Calculated properties

MgRhO₃ (P2₁/m)
functional: r2SCAN
incompressibility: 187 GPa

Ca₃Ga₃NbSi₂O₁₄ (P321)
functional: r2SCAN
incompressibility: 111 GPa

hexagonal ZrO
functional: LDA
incompressibility: 230 GPa

CaY₂O₄ (Fd-3m)
functional: r²SCAN+rVV10
incompressibility: 123 GPa

Ta₄AlC₃ MAX phase
functional: r2SCAN
incompressibility: 248 GPa
experiment: bulk modulus 261 GPa (powder, anvil cell compression)

Mg₂MnWO₆ (R3)
functional: r²SCAN+rVV10
incompressibility: 151 GPa

CaCo₂Si₃ (I4/mmm)
functional: r²SCAN+rVV10
incompressibility: 128 GPa

MoCr₄ (I4/m)
functional: r2SCAN
incompressibility: 124 GPa

Zr4Pt2O (Fd-3m)
functional: r2SCAN
incompressibility: 171 GPa

Ti₇Ta₈CoC₁₆ (P-1)
functional: r2SCAN
incompressibility: 293 GPa

Hf₂Pt₉Cd (P4/mmm)
functional: r2SCAN
incompressibility: 232 GPa

La₂ZnO₄ (P4₂/ncm)
functional: r2SCAN
incompressibility: 133 GPa